Benchmark for C6H12Cl2MnN4O2 (P21/c)

Volume
- calculated, r2SCAN+rVV10: 10.54 Å³/atom
- measured: 10.96 Å³/atom (100 K, diffraction)